Simulation summary

Crystal & Symmetry & System & Functional & Remark & Result & measured \\
\hline
LaAgOS & P3m1 & - & DFT (PBEsol) & - & lattice constant a 4.135 Å; lattice constant c 5.783 Å; density 5.718 g/cm³; mean distance to the nearest neighbour 2.393 Å; shortest distance from Ag to its first shell of neighbours 2.399 Å; longest distance from Ag to its first shell of neighbours 2.665 Å & LaAgOS (P4/nmm): density 6.3 g/cm³ (directly measured, not from X-ray cell, measured density) \\
tetragonal FeNi2Ge & P4/mmm, No. 123 & +1% equibiaxial strain in (001) & DFT (PBEsol) & not the ground state & lattice constant a 3.566 Å; lattice constant c 3.551 Å; density 9.041 g/cm³; mean distance to the nearest neighbour 2.516 Å; shortest distance from Ni to its first shell of neighbours 2.516 Å; longest distance from Ni to its first shell of neighbours 2.521 Å & - \\
NaCl-type InAs & - & - & DFT (PBEsol) & - & lattice constant a 5.656 Å; density 6.966 g/cm³; mean distance to the nearest neighbour 2.828 Å & InAs (F-43m): density 5.66 g/cm³ (300 K) \\
Ru2FeNi & C2/m & -1.2% biaxial strain in the (001) plane & DFT (PBEsol) & - & lattice constant a 8.324 Å; lattice constant b 2.560 Å; lattice constant c 4.560 Å; density 10.98 g/cm³; mean distance to the nearest neighbour 2.521 Å; shortest distance from Fe to its first shell of neighbours 2.532 Å & - \\
Cu2ZnSnS4 & I-4 & -1% uniaxial strain along [001] & DFT (PBEsol) & - & lattice constant a 5.397 Å; lattice constant c 10.65 Å; density 4.702 g/cm³; mean distance to the nearest neighbour 2.301 Å; shortest distance from Sn to its first shell of neighbours 2.442 Å; longest distance from Sn to its first shell of neighbours 2.442 Å & unstrained Cu2ZnSnS4 (I-4): a = 5.411, c = 10.831 Å (powder, XRD); unstrained Cu2ZnSnS4 (kesterite, I-4): density 4.564 g/cm³ (300 K, X-ray) \\
rhombohedral Li2NbBiO6 & R3, No. 146 & -1% equibiaxial strain in (0001) & DFT (PBEsol) & - & lattice constant a 5.332 Å; lattice constant c 30.50 Å; density 5.463 g/cm³; mean distance to the nearest neighbour 1.943 Å; shortest distance from O to its first shell of neighbours 1.847 Å; longest distance from O to its first shell of neighbours 2.299 Å & - \\
InAl5 & C2/m & - & DFT (PBE) & - & lattice constant a 5.078 Å; lattice constant b 9.094 Å; lattice constant c 5.000 Å; density 3.766 g/cm³; mean distance to the nearest neighbour 2.887 Å; β of the conventional cell 107.5 ° & - \\
hexagonal Ba2H3NO6 & P-62m, No. 189 & +2.4% equibiaxial strain in (0001) & DFT (PBEsol) & - & lattice constant a 7.057 Å; lattice constant c 3.704 Å; density 4.030 g/cm³; mean distance to the nearest neighbour 1.374 Å; shortest distance from Ba to its first shell of neighbours 2.775 Å; longest distance from Ba to its first shell of neighbours 3.056 Å & unstrained Ba2H3NO6 (P-62m): a = 6.907, c = 3.803 Å (single crystal, single-crystal X-ray diffraction) \\
trigonal WMo2VS8 & P3m1, No. 156 & uniaxially strained by +1% along [11-20] & PBE+D3(BJ) & - & lattice constant a 3.151 Å; lattice constant c 23.86 Å; density 5.495 g/cm³; mean distance to the nearest neighbour 2.385 Å; shortest distance from V to its first shell of neighbours 2.346 Å; longest distance from V to its first shell of neighbours 2.354 Å & - \\
NbSnPtS6 & Cm & -2.4% biaxial strain in the (010) plane & PBE+D3(BJ) & - & lattice constant a 12.30 Å; lattice constant b 3.551 Å; lattice constant c 8.184 Å; density 5.784 g/cm³; mean distance to the nearest neighbour 2.429 Å; shortest distance from Nb to its first shell of neighbours 2.339 Å & - \\
Sr2FeNbO6 & P4/mmm & - & r2SCAN meta-GGA & - & lattice constant a 3.965 Å; lattice constant c 8.057 Å; density 5.507 g/cm³; mean distance to the nearest neighbour 2.109 Å; shortest distance from Nb to its first shell of neighbours 1.950 Å; longest distance from Nb to its first shell of neighbours 1.982 Å & - \\
Pb3HfNb2O9 & Cmmm & -2% biaxial strain in the (001) plane & DFT (PBEsol) & - & lattice constant a 5.651 Å; lattice constant b 16.82 Å; lattice constant c 4.113 Å; density 9.599 g/cm³; mean distance to the nearest neighbour 2.155 Å; shortest distance from Pb to its first shell of neighbours 2.766 Å & - \\